Task: estimate the r2SCAN result for tetragonal ZrNbPd12Sb2 (I4/mmm, no. 139).
Answer: volume 16.0 Å3/atom

When C5BCl2MnO5 (Fdd2) at ambient pressure is measured, the volume is 17.30 Å³/atom (173 K, diffraction).
Task: estimate the r²SCAN+rVV10 result for orthorhombic C5BCl2MnO5 (Fdd2, no. 43) (1 GPa).
Answer: volume 15.1 Å3/atom

Experimentally, NaC (I41/acd) has a volume of 18.29 Å³/atom (diffraction).
Q: What does r2SCAN give for tetragonal NaC (I4_1/acd, no. 142)?
A: The volume is 17.6 Å3/atom.

Q: What does PBEsol give for trigonal Mg3Zn3Se5Te (P3m1, no. 156)?
A: The volume is 25.2 Å3/atom.

In experiments on Si (Ia-3), the volume is 18.26 Å³/atom (diffraction).
Q: What does r2SCAN give for BC8 Si?
A: The volume is 18.3 Å3/atom.

Task: estimate the r2SCAN result for rhombohedral Na2Cu2CaBi2 (R-3m, no. 166).
Answer: volume 24.8 Å3/atom

Q: What does r2SCAN give for orthorhombic Ti3Ta2NbGe4 (Amm2, no. 38) ((001) plane strained biaxially by -2%)?
A: The volume is 15.8 Å3/atom.

Task: estimate the HSE06+D3 result for orthorhombic PbH3Br (Cmc2_1, no. 36) (2.5 GPa).
Answer: volume 16.9 Å3/atom

Task: estimate the PBEsol result for hexagonal La3CuZrS7 (P6_3, no. 173).
Answer: volume 22.9 Å3/atom

Q: What does PET-OMat-S (machine-learned potential) give for hexagonal IrNi3Si2 (P-6m2, no. 187)?
A: The volume is 12.0 Å3/atom.

Q: What does GFN1-xTB (tight binding) give for orthorhombic ordered ZrSe0.5S0.5 (Ama2, no. 40)?
A: The volume is 21.2 Å3/atom.

Task: estimate the LDA result for tetragonal Ga3PAs2 (I-4m2, no. 119).
Answer: volume 21.5 Å3/atom

Task: estimate the MACE-MPA-0+D3(BJ) (machine-learned potential) result for triclinic Sb4O2S2TeSe (P-1, no. 2) (P-1-type order, 67% pairs of dissimilar atoms).
Answer: volume 23.2 Å3/atom

Task: estimate the vdW-DF3-opt2 result for SrPbGe2O6 (Fm-3m).
Answer: volume 11.3 Å3/atom

Task: estimate the r2SCAN result for trigonal W3NbAl2N2 (P3m1, no. 156).
Answer: volume 13.1 Å3/atom

Task: estimate the PBEsol result for orthorhombic YSc3BN5 (Imm2, no. 44).
Answer: volume 11.5 Å3/atom

In experiments on unstrained VPd3 (I4/mmm), the volume is 14.34 Å³/atom (diffraction).
Q: What does MACE-MPA-0 (machine-learned potential) give for L12 VPd3 ((001) plane strained biaxially by +1%)?
A: The volume is 15.1 Å3/atom.

Q: What does rev-vdW-DF2 give for trigonal ordered SnSSe0.75Te0.25 (P3m1, no. 156)?
A: The volume is 25.4 Å3/atom.

Q: What does LDA give for cubic HfFeRhTl (F-43m, no. 216)?
A: The volume is 15.4 Å3/atom.

Task: estimate the AM05 result for YCo2Si2 (I4/mmm).
Answer: volume 14.2 Å3/atom

Task: estimate the HSE06 result for trigonal CdZrF6 (P-31c, no. 163) ((0001) plane strained biaxially by -1.5%).
Answer: volume 16.9 Å3/atom

Q: What does PET-MAD-S 1.6+D3(BJ) (machine-learned potential) give for monoclinic C2F4 (P2_1/c, no. 14) (6 GPa)?
A: The volume is 9.6 Å3/atom.

Task: estimate the PBEsol result for trigonal NiAgPd2In2 (P3m1, no. 156) ((11-20) plane strained biaxially by +2%).
Answer: volume 16.2 Å3/atom

Task: estimate the PBEsol result for orthorhombic AuPd4In (Cmmm, no. 65).
Answer: volume 15.7 Å3/atom